Compound	Symmetry	Case	Functional	Calculated E_gap [eV]	experimental value
In2Ga2AlN5	R3m, #160	-	revPBE0	2.28	-
Pt5ZnSe	P4/mmm	-	HSEsol	0.00	-
Ba3SrCa2S6	Cm, #8	-	GGA-PBEsol	1.98	-
Rh6CuNiAl4	I4/mmm, #139	-0.75% (100) biaxial strain	PBEsol+DMFT	0.00	-
AlGa4PAs4	R3m, #160	at 2 gigapascals	HSE	1.88	-
Rb2NaAsCl6	Fm-3m, #225	-	HSE	3.97	-
FeGa2O4	P-3m1, #164	-	HSE	0.00	-
Sr2Bi2O2S3	C2/m, #12	-	HSE	2.08	-
10H-silicon carbide	P3m1, #156	under uniaxial strain of -0.5% in the [0001] direction	PBE0-1/3	4.23	unstrained SiC (8-layer polytype, P63mc): band gap = 2.8 eV (optical)
SrAg2Se2	I4/mmm, #139	at the lattice parameters of SrAg2Te2	PBE0	1.55	-
Mg4ZnCdS6	C2/m, #12	at 20 gigapascals	r²SCAN+rVV10	2.33	-
Rb2K2SrCa3Sb4	Fmm2, #42	-	DD-r²SCANH+SOC	2.61	-